Computed values

Ti6NiAl (space group Pm-3) ((001)-plane biaxial strain: +0.5%) was studied in r2SCAN+rVV10, where its mean atomic volume equals 15.7 Å3/atom. FeTi2Ga2 (space group P4/mbm) (+3% biaxial strain in the (001) plane, other dimensions held) was studied in r²SCAN (remark: doubtful), where its net spin moment equals 0.25 Bohr magnetons per atom. V5Ru2Fe (space group I4/mmm) (-1% uniaxial strain along [001]) was studied in MACE-MPA-0 (machine-learned potential), where its E_strain equals 0.994 meV/atom and its longitudinal stress in uniaxial tension (+) or compression (−) equals -2.407 GPa. Within r²SCAN, ordered Mg0.2Hg0.8S0.4Se0.6 (space group R3m) ((0001)-plane biaxial strain: -1.5%) is found to have an E_strain of 3.397 meV/atom and an average in-plane stress (tensile positive) of -1.284 GPa. ZnS (space group P63mc) (under 7.5 GPa) was studied in GGA-PBEsol, where its mean atomic volume equals 17.7 Å3/atom. In experiments on ZnS (16-layer polytype, P63mc) at ambient pressure, the volume is 19.78 Å³/atom (diffraction). Within r²SCAN, Ti5Mo3 (space group P4/mmm) (-0.75% strain applied along the [001] axis) is found to have a mean transverse strain ε_trans of 0.266 %. Ba2ZnAl (space group Imm2) (biaxially strained by -2.25% in the (100) plane, cell otherwise fixed) was studied in HSE06, where its average in-plane stress (tensile positive) equals -1.582 GPa. ZrSnSe2S2 (space group P-4) ((110)-plane biaxial strain: +2.4%) was studied in r²SCAN (remark: doubtful), where its directionally averaged hole effective mass (harmonic mean) equals 1.948 m0. WNbS4 (space group P-6m2) was studied in TASK, where its average DOS within approximately ±0.2 eV of the Fermi level equals 0.427 states/eV per atom. Within MS1, Nb3In (space group P63/mmc) is found to have a mean atomic volume of 18.7 Å3/atom. Experimentally, Nb3In (Pm-3n) has a volume of 18.64 Å³/atom (diffraction). Within GGA-PBEsol, SrTaH7 (space group P21/m) (under 9 GPa) is found to have a directionally averaged hole effective mass (harmonic mean) of 0.424 m0. MnGe (space group Pm-3m) was studied in r2SCAN+SOC, where its net spin moment equals 1.98 Bohr magnetons per atom. When MnGe (B20, P213) is measured, the saturation moment per atom is 0.95 μB (in a saturating field, 5 K, approximate; field-induced technical saturation above about 13 T, helimagnet, magnetization curves). ordered In0.6Ga0.4As0.6Sb0.4 (space group I-4m2) (ε = -2.4% along [100], all other strain components zero) was studied in TM, where its longitudinal stress in uniaxial tension (+) or compression (−) equals -2.400 GPa. BaTiV2O8 (space group P-3m1) was studied in r²SCAN, where its mean atomic volume equals 15.6 Å3/atom. Within rVV10, Ge2H12Al2N2 (space group P21/c) is found to have a directionally averaged hole effective mass (harmonic mean) of 1.500 m0. Within r²SCAN, Pt5Ge (space group C2/m) is found to have a mean atomic volume of 15.4 Å3/atom.